Compound & Space group & Functional & Volume [Å³ per atom] & experiment \\
\hline
tungsten boride W2B & #140 & PBE & 12.4 & volume = 12.26 Å³/atom (diffraction) \\